{"formula": "ordered ZrPdAgIn0.5Al0.5", "sg": "P-4m2", "xc": "DFT (PBEsol)", "room-temperature resistivity [uOhm cm]": 41.6}
{"formula": "Pt3 V1", "sg": "Pm-3m", "case": "uniaxial strain ε = +1% along [111]", "xc": "LAK", "remark": "doubtful", "net magnetic moment μ [μB/atom]": 0.36, "experiment": "unstrained Pt3 V1 (Cu3Au type, Pm-3m): saturation moment per atom 0.0253 μB (atomically ordered)"}
{"formula": "NbTiMo2", "sg": "Imm2", "xc": "r2SCAN meta-GGA", "electron-phonon mass enhancement parameter λ": 0.482, "electron MFP at room temperature [nm]": 6.644}
{"formula": "CsCl-type VRu", "case": "(111)-plane biaxial strain: -3%", "xc": "DFT (PBEsol)", "V/N [Å^3/atom]": 12.7, "experiment": "unstrained VRu (Pm-3m): volume 13.37 Å³/atom (diffraction)"}